AgSn2 (Fm-3m) (-1.6% biaxial strain in the (111) plane) was studied in MS-B86bl, where its calculated band gap equals 0.00 eV.

Au2TiAl (P4/mmm) was studied in HISS, where its calculated band gap equals 0.00 eV.

Within r2SCAN0, InKS2 (P3m1) is found to have a calculated band gap of 3.54 eV.

Ba3O5Si (P-43m) was studied in r2SCAN meta-GGA, where its calculated band gap equals 3.44 eV.

Within DFT-LDA, CsRbS (P42/mmc) is found to have a calculated band gap of 1.66 eV.

Within DFT (PBEsol), MgZnS2 (I-42d) is found to have a calculated band gap of 2.68 eV.

As measured, Ag2Cs2S4Ti (P42/mcm) has a band gap of 2.44 eV (optical absorption). Ag2Cs2S4Ti (C222) was studied in HSE06 hybrid DFT, where its calculated band gap equals 2.52 eV.

YVSe4 (I41/a) was studied in HLE17, where its calculated band gap equals 0.32 eV.

Within HSE06 hybrid DFT, In2SnSrZn (I4mm) is found to have a calculated band gap of 0.00 eV.

Within LAK, AlN4Sc3 (C2/m) (-0.75% biaxial strain in the (001) plane) is found to have a calculated band gap of 0.92 eV.

BeCd3Se4 (P-43m) was studied in r2SCAN+D4, where its calculated band gap equals 1.67 eV.

Al2As5GaIn2 (I-4m2) (on the lattice of In2GaAl2P5) was studied in evGW@r2SCAN, where its calculated band gap equals 1.69 eV.

As measured, Cu2MgO3 (Pmmn) has a band gap of 1.0 eV. Within AM05+U, Cu2MgO3 (Pmmn) (remark: doubtful: a missing or small moment may come from starting with too little spin, or none) is found to have a calculated band gap of 0.00 eV.

VS2IBr (P-1) was studied in rVV10, where its calculated band gap equals 0.73 eV.

Experimentally, FeAs2 (marcasite, Pnnm) at ambient pressure has a band gap of 0.2 eV. FeAs2 (Pnnm) (at 2 GPa) was studied in r2SCAN meta-GGA, where its calculated band gap equals 0.49 eV.

Ge5Se5SnTe (P3m1) was studied in HSE06 hybrid DFT, where its calculated band gap equals 0.54 eV.